First-principles data

With HSE06+D3(BJ), we obtain for O1-nickel dioxide in P-3m1 a computed largest gap near EF of 2.446 eV and a computed ε(lowest unoccupied) − ε(highest occupied) of 2.446 eV.
With DFT-LDA, we obtain for ScAgSn in P6_3mc (remark: doubtful: it includes the strain energy of another functional's geometry) an enthalpy of formation of -0.54 eV per atom.
With BEEF-vdW, we obtain for TaPd2 in Immm an electronic density of states near the Fermi level (within about 0.4 eV) of 0.617 states/eV per atom.
With r2SCAN meta-GGA, we obtain for Y5Al3C4 in P4/mbm a unit-cell edge length a of 10.91 Å and a c-axis length of 3.513 Å. Experiment gives it a = 10.844, c = 3.523 Å (single crystal, single-crystal diffraction).
With DFT-LDA, we obtain for a Te atom occupying an At lattice site (Te_At) in BiSAt in P2_1/m (1 of 8 replaced) a computed largest gap near EF of 1.063 eV and a computed ε(lowest unoccupied) − ε(highest occupied) of 0.000 eV.
Calculations on Au substituting for Rh in Nb3Rh in Pm-3n (12.5% Au) with r2SCAN meta-GGA yield an electronic density of states near the Fermi level (within about 0.4 eV) of 0.892 states/eV per atom.
Calculations on a (10-10)-oriented Sc3ZnAl3Ge2 surface in P-62m (film thickness 17.6 Å) with v2-sregTM yield a computed Eg of 0.00 eV.
With HSE06 hybrid DFT, we obtain for a (11-20)-oriented B4PAs2Sb surface in R3m (film thickness 6.8 Å) a computed min. direct gap of 1.446 eV.
Calculations on the (001) surface of DyNiIn2 in Cmcm (3.7 Å film) with DFT (PBEsol) yield an average nearest-neighbor distance of 2.683 Å, a z_max − z_min of the slab's atomic positions of 2.930 Å and a minimum interatomic distance of 2.664 Å.
Calculations on a neutral Rh vacancy (V_Rh) in TiRh4Al3 in P4/mmm (32-site supercell, all Δμ = 0 relative to the elemental phases) with r²SCAN+rVV10 yield a defect formation enthalpy ΔHf of 1.86 eV.
With r2SCAN meta-GGA, we obtain for CsZnAs in C2/m an average volume per atom of 33.1 Å³ per atom.
Calculations on a (001)-oriented In2Al surface in C2/c (film thickness 13.3 Å) with HISS yield a workfunction of 4.03 eV.